We ran r²SCAN on orthorhombic BaPbSi$_2$O$_6$ [Cmcm] and found that its shear modulus is 37 GPa and its Young's modulus is 95 GPa.
We ran r2SCAN+U on monoclinic Co(HCO$_2$)$_2$·2H$_2$O [P2$_1$/c] and found that its shear modulus is 13 GPa and its Young's modulus is 35 GPa.
When InTa3O9 [P21/m] is calculated with r²SCAN, the shear modulus is 61 GPa and the Young's modulus is 157 GPa.
When Cu2Mn3O8 [C2/m] is calculated with r2SCAN+U, the shear modulus is 75 GPa and the Young's modulus is 195 GPa.
We ran r²SCAN on tetragonal Pt$_7$CdGe$_2$ [I4/mmm] and found that its shear modulus is 54 GPa and its Young's modulus is 149 GPa.
We ran r²SCAN on tetragonal Fe$_5$GaAl$_2$ [I4/mmm] and found that its shear modulus is 76 GPa and its Young's modulus is 195 GPa.
We ran r²SCAN on hexagonal Zr$_5$NiSn$_3$ [P6$_3$/mcm] and found that its shear modulus is 64 GPa and its Young's modulus is 163 GPa.
When monoclinic AlAs$_3$O$_6$ [Cc] is calculated with r2SCAN+rVV10, the shear modulus is 12 GPa and the Young's modulus is 31 GPa.
When orthorhombic Ca$_2$CdBi$_2$ [Cmc2$_1$] is calculated with r2SCAN+rVV10, the shear modulus is 22 GPa and the Young's modulus is 54 GPa.
We ran r²SCAN on tetragonal Ti$_2$Sn$_3$O$_{10}$ [P4$_2$/mnm] and found that its shear modulus is 104 GPa and its Young's modulus is 270 GPa.
We ran r²SCAN on cubic Zr$_3$NbO [Pm$\bar{3}$m] and found that its shear modulus is 65 GPa and its Young's modulus is 170 GPa.
We ran r²SCAN on triclinic Ni$_7$Pt$_4$ [P$\bar{1}$] and found that its shear modulus is 87 GPa and its Young's modulus is 230 GPa.
When orthorhombic Ba$_3$AlAs$_3$ [Cmce] is calculated with r2SCAN+rVV10, the shear modulus is 20 GPa and the Young's modulus is 52 GPa.
We ran r2SCAN+rVV10 on trigonal Bi$_2$SbTe$_3$ [P$\bar{3}$m1] and found that its shear modulus is 20 GPa and its Young's modulus is 50 GPa.
We ran r²SCAN on cubic Mg$_4$Ag$_3$Al [Im$\bar{3}$m] and found that its shear modulus is 31 GPa and its Young's modulus is 81 GPa.
We ran r2SCAN+U on tetragonal CuGa$_2$O$_4$ [I4$_1$/amd] and found that its shear modulus is 76 GPa and its Young's modulus is 201 GPa.
When hexagonal ScHfSn [P6$_3$/mmc] is calculated with r²SCAN, the shear modulus is 49 GPa and the Young's modulus is 126 GPa.
We ran r²SCAN on BaCo2P2 [I4/mmm] and found that its shear modulus is 54 GPa and its Young's modulus is 135 GPa.
We ran r2SCAN+rVV10 on hexagonal Ti$_4$PbC$_3$ [P6$_3$/mmc] and found that its shear modulus is 126 GPa and its Young's modulus is 306 GPa.
We ran r2SCAN+U on pyrochlore Lu$_2$Ru$_2$O$_7$ and found that its shear modulus is 104 GPa and its Young's modulus is 268 GPa.
We ran r2SCAN+rVV10 on skutterudite Sn$_3$Ir$_2$Se$_3$ and found that its shear modulus is 62 GPa and its Young's modulus is 156 GPa.
We ran GGA-PBEsol on hexagonal ScVB$_4$ [P6/mmm] and found that its shear modulus is 247 GPa and its Young's modulus is 554 GPa.
We ran r²SCAN on orthorhombic CoAsS [Pmn2$_1$] and found that its shear modulus is 110 GPa and its Young's modulus is 262 GPa.
When Heusler ScNi$_2$Al is calculated with r²SCAN, the shear modulus is 68 GPa and the Young's modulus is 176 GPa.
When orthorhombic Mn$_3$FeGe$_2$ [Amm2] is calculated with r²SCAN, the shear modulus is 52 GPa and the Young's modulus is 133 GPa.
We ran GGA-PBEsol on orthorhombic Ti$_3$GaC [Cmcm] and found that its shear modulus is 111 GPa and its Young's modulus is 270 GPa.
We ran r2SCAN+rVV10 on tetragonal Ga$_3$Tc(NO$_2$)$_4$(NO$_3$)$_{16}$ [I$\bar{4}$] and found that its shear modulus is 9 GPa and its Young's modulus is 24 GPa.
We ran r²SCAN on tetragonal Zn$_2$GeSiSb$_4$ [I$\bar{4}$] and found that its shear modulus is 33 GPa and its Young's modulus is 83 GPa.
When tetragonal Ti$_5$Si$_4$ [P4$_1$2$_1$2] is calculated with r²SCAN, the shear modulus is 102 GPa and the Young's modulus is 250 GPa. In experiments on it, the Young's modulus is 241 GPa (polycrystal, nanoindentation at 50 mN).
We ran r2SCAN+U+rVV10 on monoclinic WMo$_7$Br$_{16}$Cl$_8$ [Cm] and found that its shear modulus is 5 GPa and its Young's modulus is 14 GPa.
We ran r²SCAN on orthorhombic Mg$_2$Ru$_5$B$_4$ [Pbam] and found that its shear modulus is 129 GPa and its Young's modulus is 329 GPa.
We ran r²SCAN on tetragonal MnPd$_5$S [P4/mmm] and found that its shear modulus is 50 GPa and its Young's modulus is 135 GPa.